{"formula": "Cr4FeMgO8", "sg": "F-43m", "xc": "r2SCAN+U", "theoretical energy band gap [eV]": 2.07}
{"formula": "In3AgSb2Te2", "sg": "P-4m2", "xc": "HSE", "theoretical energy band gap [eV]": 0.44}
{"formula": "CaLaMgTaO6", "sg": "Pc", "xc": "HSE", "theoretical energy band gap [eV]": 5.94}
{"formula": "CuKS", "sg": "Pnma", "xc": "HSE", "theoretical energy band gap [eV]": 2.94}
{"formula": "mercury sulfide (HgS)", "sg": "P6_3mc", "experimental value": "HgS (P3121): band gap = 2.1 eV (red form)", "xc": "HSE", "theoretical energy band gap [eV]": 0.37}
{"formula": "α-cobalt(II) iodide", "xc": "r2SCAN+rVV10", "theoretical energy band gap [eV]": 1.07}
{"formula": "HgMgTe2", "sg": "I-42d", "xc": "an optimally tuned hybrid with spin-orbit coupling", "theoretical energy band gap [eV]": 1.59}
{"formula": "GdTaO4", "sg": "P2/c", "xc": "HSE", "theoretical energy band gap [eV]": 5.71}
{"formula": "Y4BiSe2", "sg": "Cmcm", "xc": "r²SCAN", "theoretical energy band gap [eV]": 0.00}
{"formula": "Sc3Se4", "sg": "C2/m", "xc": "r2SCAN+rVV10", "theoretical energy band gap [eV]": 0.00}
{"formula": "Sb2OS2", "sg": "P4/nmm", "xc": "G0W0 with spin-orbit coupling", "theoretical energy band gap [eV]": 0.17}
{"formula": "Al4InCuS8", "sg": "F-43m", "xc": "HSE", "theoretical energy band gap [eV]": 1.86}
{"formula": "BeGeSbP", "sg": "Cc", "xc": "G0W0 with spin-orbit coupling", "theoretical energy band gap [eV]": 0.85}
{"formula": "CuHg2InSe4", "sg": "I-4", "xc": "HSE", "theoretical energy band gap [eV]": 0.28}
{"formula": "Ga2GeS", "sg": "I-42d", "xc": "HSE", "theoretical energy band gap [eV]": 1.65}
{"formula": "SnTi3O8", "sg": "P2/m", "xc": "HSE", "theoretical energy band gap [eV]": 3.50}
{"formula": "Nb2LiO5", "sg": "C2/m", "xc": "HSE", "theoretical energy band gap [eV]": 0.96}
{"formula": "scheelite-type strontium tungstate", "xc": "G0W0 with spin-orbit coupling", "theoretical energy band gap [eV]": 7.01}
{"formula": "Sn3BiLiTe5", "sg": "R3m", "xc": "HSE", "remark": "without spin-orbit coupling", "theoretical energy band gap [eV]": 0.51}
{"formula": "FeSi-type ruthenium monosilicide", "case": "start: r²SCAN", "experimental value": "band gap = 0.31 eV (activated resistivity)", "xc": "GW (G0W0 from r2SCAN)", "theoretical energy band gap [eV]": 0.44}
{"formula": "orthorhombic thulium orthochromite", "experimental value": "optical gap = 3.29 eV (from a Tauc plot for a direct gap, at an unstated temperature, by diffuse reflectance, on a powder)", "xc": "HSE", "remark": "4f levels left out", "theoretical energy band gap [eV]": 4.45}
{"formula": "SnY2Se", "sg": "I4_1/amd", "xc": "HSE", "theoretical energy band gap [eV]": 0.00}
{"formula": "K3AgS4C4N4", "sg": "P2_1/c", "xc": "HSE", "theoretical energy band gap [eV]": 4.83}
{"formula": "Ba11C2N10", "sg": "Pnn2", "xc": "r²SCAN", "theoretical energy band gap [eV]": 0.63}